Computed values

Task: estimate the r2SCAN result for the Li-Au-Sn compound LiAuSn (Pnma, No. 62).
Answer: volume 20.1 Å³/atom
In experiments on LiAuSn (P63/mmc), the volume is 19.01 Å³/atom (diffraction).